Computed values

Task: estimate the r²SCAN result for cubic GaIrFeTi (F-43m).
Answer: unit-cell edge length a 5.956 angstrom, theoretical density 11.50 g/cm^3, nearest-neighbor distance averaged over all atoms 2.579 angstrom and shortest interatomic distance 2.579 angstrom

Q: What does r²SCAN give for tetragonal Zn2AcPN4 (I-42m)?
A: The unit-cell edge length a is 5.306 angstrom and the lattice parameter c is 7.091 angstrom.

Task: estimate the PBEsol result for the point defect P_{O} (site 1 of 3) in monoclinic Cs2CO3 (P21/c) (on 1 of 12 sublattice sites).
Answer: unit-cell edge length a 6.192 angstrom, unit cell dimension b 10.43 angstrom, lattice parameter c 8.249 angstrom, ⟨dNN⟩ at the dopant site 1.800 angstrom and change in average atomic volume 5.461 %

Q: What does r²SCAN give for tetragonal Al2CuIr2FeTi2 (P-4m2)?
A: The unit-cell edge length a is 4.238 angstrom and the lattice parameter c is 6.021 angstrom.

Q: What does r²SCAN give for orthorhombic Ir4MnTa3 (Cmmm)?
A: The unit-cell edge length a is 7.508 angstrom, the unit cell dimension b is 8.051 angstrom, the lattice parameter c is 4.077 angstrom, the theoretical density is 18.42 g/cm^3, the nearest-neighbor distance averaged over all atoms is 2.692 angstrom and the average distance d_avg from Mn to the 12 nearest atoms is 2.768 angstrom.

Q: What does r²SCAN give for the point defect Sb_{Si} in hexagonal Ga5Ba5Si (P-6m2) (on 1 of 4 sublattice sites)?
A: The unit-cell edge length a is 5.928 angstrom, the lattice parameter c is 10.89 angstrom, the average nearest-neighbor distance at the 5-coordinate dopant site is 3.568 angstrom and the change in average atomic volume is 0.699 %.

Q: What does r²SCAN+rVV10 give for vanadium incorporated on the molybdenum sublattice (site 2 of 3) in monoclinic Mo3WS2Se6 (Pm) (on 1 of 6 sublattice sites)?
A: The unit-cell edge length a is 5.665 angstrom, the unit cell dimension b is 3.276 angstrom, the lattice parameter c is 12.88 angstrom, the average nearest-neighbor distance at the 6-coordinate dopant site is 2.472 angstrom and the change in average atomic volume is -0.618 %.

Task: estimate the r²SCAN result for the point defect Fe_{Al} (next to 6 Al and 6 Nb) in tetragonal Al5Nb3 (P4/mmm) (on 1 of 20 sublattice sites).
Answer: unit-cell edge length a 3.942 angstrom, lattice parameter c 8.319 angstrom, average nearest-neighbor distance at the 12-coordinate dopant site 2.804 angstrom and change in average atomic volume -0.543 %

Q: What does r²SCAN give for cubic Zr3ScS (Pm-3m)?
A: The unit-cell edge length a is 4.878 angstrom, the theoretical density is 5.017 g/cm^3, the nearest-neighbor distance averaged over all atoms is 2.641 angstrom and the average distance d_avg from S to the 6 nearest atoms is 2.439 angstrom.

Q: What does r²SCAN+rVV10 give for In substituting for Mo in TiMoS2Te2 (P-6m2) (1 in 4)?
A: The unit-cell edge length a is 3.498 angstrom, the lattice parameter c is 13.07 angstrom, the average nearest-neighbor distance at the 6-coordinate dopant site is 2.642 angstrom and the change in average atomic volume is 4.424 %.

Task: estimate the r²SCAN+rVV10 result for the point defect P_{Te} (site 2 of 4) in trigonal Mo2WSe2Te4 (P3m1) (on 1 of 28 sublattice sites).
Answer: unit-cell edge length a 3.446 angstrom, lattice parameter c 21.45 angstrom, average nearest-neighbor distance at the 3-coordinate dopant site 2.372 angstrom and change in average atomic volume -0.474 %

Q: What does PBEsol give for Ni substituting for Pt (11-fold site) in Pt2Si (P31m) (1 in 18)?
A: The unit-cell edge length a is 6.463 angstrom, the lattice parameter c is 3.534 angstrom, the average nearest-neighbor distance at the 11-coordinate dopant site is 2.711 angstrom and the change in average atomic volume is -0.970 %.

Q: What does r²SCAN give for tetragonal BiCdK (P4/nmm)?
A: The unit-cell edge length a is 4.951 angstrom, the lattice parameter c is 8.325 angstrom, the theoretical density is 5.867 g/cm^3, the nearest-neighbor distance averaged over all atoms is 3.248 angstrom and the average distance d_avg from Cd to the 4 nearest atoms is 3.054 angstrom.

In the lab, InLaO3 (Pnma) shows a = 5.92, b = 8.2, c = 5.71 Å (polycrystal, 95% dense, powder X-ray diffraction, on the paper's own axes).
Q: What does r²SCAN give for orthorhombic InLaO3 (Pnma)?
A: The unit-cell edge length a is 5.957 angstrom, the unit cell dimension b is 8.257 angstrom, the lattice parameter c is 5.736 angstrom, the theoretical density is 7.104 g/cm^3, the nearest-neighbor distance averaged over all atoms is 2.212 angstrom and the average distance d_avg from La to the 8 nearest atoms is 2.629 angstrom.

Q: What does r²SCAN give for the point defect As_{Te} in orthorhombic Mn3Cs2Te4 (Ibam) (on 1 of 16 sublattice sites) (remark: not the ground state)?
A: The unit-cell edge length a is 6.586 angstrom, the unit cell dimension b is 12.90 angstrom, the lattice parameter c is 15.60 angstrom, the average nearest-neighbor distance at the 3-coordinate dopant site is 2.524 angstrom and the change in average atomic volume is -1.418 %.

As measured, Nb3B4 (Immm) has a = 3.137, b = 3.305, c = 14.82 Å (diffraction, on the paper's own axes) and a density of 7.3 g/cm³.
Q: What does r²SCAN give for orthorhombic Nb3B4 (Immm)?
A: The unit-cell edge length a is 3.145 angstrom, the unit cell dimension b is 3.302 angstrom, the lattice parameter c is 14.10 angstrom, the theoretical density is 7.304 g/cm^3, the nearest-neighbor distance averaged over all atoms is 2.071 angstrom and the shortest interatomic distance is 1.811 angstrom.

Task: estimate the PBEsol result for a (0001)-oriented film of Co3Ti (film thickness ~8 Å).
Answer: unit-cell edge length a 5.044 angstrom, nearest-neighbor distance averaged over all atoms 2.448 angstrom and out-of-plane distance between the outermost atoms 6.052 angstrom

Task: estimate the r²SCAN result for the point defect Y_{Sn} in ilmenite-type SnZnO3 (on 1 of 8 sublattice sites).
Answer: unit-cell edge length a 5.325 angstrom, lattice parameter c 14.05 angstrom, average nearest-neighbor distance at the 6-coordinate dopant site 2.259 angstrom and change in average atomic volume 0.900 %

Q: What does PBEsol give for monoclinic HgRhMg5 (C2/m)?
A: The unit-cell edge length a is 6.394 angstrom, the unit cell dimension b is 6.379 angstrom, the lattice parameter c is 6.850 angstrom, the theoretical density is 5.052 g/cm^3, the nearest-neighbor distance averaged over all atoms is 2.766 angstrom and the average distance d_avg from Hg to the 12 nearest atoms is 3.079 angstrom.

Q: What does PBEsol give for an erbium-for-indium substitution (11-fold site) in In3Ni2 (No. 164) (1 in 18)?
A: The unit-cell edge length a is 4.359 angstrom, the lattice parameter c is 5.335 angstrom, the average nearest-neighbor distance at the 11-coordinate dopant site is 2.942 angstrom and the change in average atomic volume is 1.355 %.

Task: estimate the r²SCAN result for tetragonal Rh5ZrP (P4/mmm).
Answer: unit-cell edge length a 3.907 angstrom and lattice parameter c 6.739 angstrom

Q: What does r²SCAN give for trigonal Ga2Ir2ScMg (P-3m1)?
A: The unit-cell edge length a is 4.343 angstrom, the lattice parameter c is 5.787 angstrom, the theoretical density is 10.42 g/cm^3, the nearest-neighbor distance averaged over all atoms is 2.625 angstrom and the shortest interatomic distance is 2.531 angstrom.

Q: What does r²SCAN give for HfZr3CN3 (P4mm)?
A: The unit-cell edge length a is 3.254 angstrom and the lattice parameter c is 9.215 angstrom.

Q: What does r²SCAN give for Te substituting for P (4-fold site) in RbZn4P3 (R-3m) (1 in 12)?
A: The unit-cell edge length a is 4.093 angstrom, the lattice parameter c is 34.95 angstrom, the average nearest-neighbor distance at the 4-coordinate dopant site is 2.688 angstrom and the change in average atomic volume is 2.533 %.